First-principles data

HSE06 run on ordered AlP0.5As0.5 (space group Pmc21, No. 26), +1.5% uniaxial strain along [100], other dimensions held finished: theoretical minimum direct band gap = 2.370 eV
PBEsol run on ordered In0.8Al0.2P0.8Sb0.2 (space group Imm2, No. 44) finished: theoretical minimum direct band gap = 0.278 eV
PBEsol run on MgS2 (space group Pa-3, No. 205) finished: theoretical minimum direct band gap = 2.507 eV
HSE06 run on tin dichloride (space group C2/m, No. 12), +2.4% biaxial strain in the (100) plane finished: theoretical minimum direct band gap = 3.272 eV [measured: unstrained SnCl2 (Pnma): band gap = 3.9 eV]
GLLB-SC run on indium orthotantalate (space group Cmmm, No. 65) finished: theoretical minimum direct band gap = 4.907 eV
r²SCAN run on Ag3Tl2BiO6 (space group C2/m), -0.8% biaxial strain in the (100) plane finished: theoretical minimum direct band gap = 1.725 eV
DD-r2SCANH run on ordered AgBr0.5Cl0.5 (space group Cmmm, No. 65), on the lattice of Na2BrCl finished: theoretical minimum direct band gap = 4.099 eV
GW (G₀W₀@PBE) run on Ba2BeN2 (space group I4/mmm), +1.5% uniaxial strain along [100] finished: theoretical minimum direct band gap = 1.672 eV
DSH run on Tl2MgBaCl6 (space group R-3, No. 148), on the lattice of SrMgTl2Cl6 finished: theoretical minimum direct band gap = 6.376 eV
BLYP run on AlGa3PN3 (space group Pm, No. 6), -0.8% uniaxial strain along [100] (remark: doubtful: the gap is so narrow that the bands may be crossed or inverted) finished: theoretical minimum direct band gap = 0.072 eV
HSE06 run on SnGe5Se5Te (space group P3m1, No. 156), at 0.5 GPa finished: theoretical minimum direct band gap = 0.669 eV
HSE06 run on AuLi4Br5 (space group R3m, No. 160) finished: theoretical minimum direct band gap = 2.577 eV
HSE06 run on AuBa2O2Cl (space group R-3m, No. 166), +2% biaxial strain in the (11-20) plane, other dimensions held finished: theoretical minimum direct band gap = 3.608 eV
PBEsol run on CaSbO2Cl (space group P21/m), +1% biaxial strain in the (001) plane finished: theoretical minimum direct band gap = 3.758 eV
HSE06@PBE run on elpasolite caesium lithium yttrium chloride finished: theoretical minimum direct band gap = 6.526 eV [measured: band gap = 7.5 eV (estimate from optical spectroscopy)]
evGW0@PBEsol run on ordered Ga0.5Al0.5N (space group Pmmn, No. 59), -3% biaxial strain in the (100) plane finished: theoretical minimum direct band gap = 3.832 eV
HSE06+D3(BJ) run on Zr3SSe5 (space group P3m1, No. 156), at 1 GPa finished: theoretical minimum direct band gap = 1.412 eV
LDA (VWN) run on Li2PbGeTe4 (space group I-42m) finished: theoretical minimum direct band gap = 0.357 eV
HSE06 run on ordered In0.5Al0.5As0.5Sb0.5 (space group Pmm2, No. 25) finished: theoretical minimum direct band gap = 0.809 eV
HSE06 run on ordered In0.625Al0.375P (space group R3m, No. 160) finished: theoretical minimum direct band gap = 1.943 eV
HISS run on PtSeSO8 (space group Cm, No. 8), -1.6% biaxial strain in the (010) plane finished: theoretical minimum direct band gap = 4.704 eV
r2SCAN+rVV10 run on GeZr4S3Se7 (space group P3m1, No. 156), on the lattice of HfZr4S3Se7 (remark: doubtful: the gap is so narrow that the bands may be crossed or inverted) finished: theoretical minimum direct band gap = 0.769 eV
r2SCAN+D3(BJ) run on P (space group P2/m), +0.5% uniaxial strain along [010] (remark: doubtful: the gap is so narrow that the bands may be crossed or inverted) finished: theoretical minimum direct band gap = 0.346 eV [measured: unstrained P (orthorhombic black phosphorus (A17), Cmce): band gap = 0.35 eV]
r²SCAN run on BeZnTe2 (space group R3m), +4.5% biaxial strain in the (0001) plane finished: theoretical minimum direct band gap = 1.963 eV
r2SCANh run on cubic indium mononitride, at 2.5 GPa finished: theoretical minimum direct band gap = 0.538 eV [measured: InN (zincblende, F-43m) at ambient pressure: band gap = 0.61 eV (direct)]
mBJ run on Rb5AuI4 (space group I4/mmm) finished: theoretical minimum direct band gap = 3.505 eV
HSE12s run on ordered In0.4Ga0.6As (space group Imm2, No. 44) finished: theoretical minimum direct band gap = 0.848 eV [measured: In0.4Ga0.6As (alloy, F-43m): band gap = 0.9 eV (polycrystal, direct, n-type, extrapolated to 0 K, optical absorption)]
vdW-DF3-opt1 run on WGaScO6 (space group P-31c, No. 163) finished: theoretical minimum direct band gap = 2.504 eV
TPSSh run on BiRb4AsSb4 (space group Fmm2, No. 42) finished: theoretical minimum direct band gap = 0.632 eV
HSE06 run on SnGeSeTe (space group R3m), at 1.5 GPa finished: theoretical minimum direct band gap = 0.556 eV
mBEEF run on Sn2OFBr (space group Cmme, No. 67), +5.4% shear strain between [010] and [001] finished: theoretical minimum direct band gap = 2.437 eV
TM run on rock-salt GaN (space group Fm-3m), -1% biaxial strain in the (111) plane finished: theoretical minimum direct band gap = 2.815 eV [measured: unstrained GaN (P63mc): band gap = 3.3 eV (0 K, direct)]